At the MACE-MPA-0 (machine-learned potential) level, CrTa (Cmmm) (remark: without LO-TO splitting) shows an ω_max(Γ) of 221 cm-1.
At the MACE-MPA-0 (machine-learned potential) level, zincochromite (ZnCr₂O₄) (+2.4% biaxial strain in the (001) plane) (remark: not the ground state; without LO-TO splitting) shows an ω_max(Γ) of 589 cm-1. In the lab, unstrained ZnCr2O4 (cubic spinel, Fd-3m) shows a highest zone-centre phonon of 688 cm⁻¹ (single crystal, 300 K, Raman scattering).
At the DFT (PBEsol) level, h-ScN (P63/mmc) (remark: without LO-TO splitting) shows an ω_max(Γ) of 503 cm-1. In the lab, ScN (Fm-3m) shows a highest zone-centre phonon of 340.7 cm⁻¹ (film, spectroscopic ellipsometry).
According to DFT (PBEsol), trigonal PbHgSeTe (No. 156) (remark: without LO-TO splitting) has an ω_max(Γ) of 145 cm-1.
At the r2SCAN+D3(BJ) level, rhombohedral CdCl₂ (cadmium chloride) (No. 166) (+3% shear strain between [1-100] and [0001]) (remark: without LO-TO splitting) shows an ω_max(Γ) of 234 cm-1.
At the PET-OMAD-S (machine-learned potential) level, Y4Se3 (R-3m) (remark: without LO-TO splitting) shows an ω_max(Γ) of 219 cm-1.
At the PET-OMat-S (machine-learned potential) level, trigonal ordered AlAs₀.₅Sb₀.₅ (No. 156) (-2% biaxial strain in the (0001) plane) (remark: without LO-TO splitting) shows an ω_max(Γ) of 361 cm-1.
At the r2SCAN meta-GGA level, hexagonal Sr-Al-Sn compound SrAlSn (No. 194) (remark: without LO-TO splitting) shows an ω_max(Γ) of 291 cm-1.
According to PET-OMat-S (machine-learned potential), Hf2Zr3N5 (C2/m) (remark: without LO-TO splitting) has an ω_max(Γ) of 498 cm-1.
At the rigid-ion Morse (force field) level, cubic BaSnO₃ (No. 221) (remark: without LO-TO splitting) shows an ω_max(Γ) of 666 cm-1. When it is measured, the highest zone-centre phonon is 723 cm⁻¹ (cubic perovskite, single crystal, LO3 mode, flux-grown, far-IR spectroscopy).
According to DFT (PBEsol), hexagonal CaZnO₂ (calcium zinc oxide) (No. 187) (remark: without LO-TO splitting) has an ω_max(Γ) of 526 cm-1.
According to PET-MAD-S 1.6 (machine-learned potential), Al5C3P (P63mc) (remark: without LO-TO splitting) has an ω_max(Γ) of 880 cm-1.
According to rev-vdW-DF2, hexagonal WMoSe₂Te₂ (No. 187) (+2.4% biaxial strain in the (0001) plane) (remark: without LO-TO splitting) has an ω_max(Γ) of 320 cm-1.
According to DFT (PBEsol), cubic Sc₃CdC (scandium cadmium carbide) (No. 221) (remark: without LO-TO splitting) has an ω_max(Γ) of 412 cm-1.
At the MACE-MPA-0 (machine-learned potential) level, D022 NbAl₃ (remark: without LO-TO splitting) shows an ω_max(Γ) of 363 cm-1.
At the DFT-LDA level, cubic GaAs (gallium arsenide) (No. 216) (on the lattice of GaP) (remark: without LO-TO splitting) shows an ω_max(Γ) of 314 cm-1. Experiment gives unstrained GaAs (F-43m) a highest zone-centre phonon of 269 cm⁻¹ (far-infrared ellipsometry).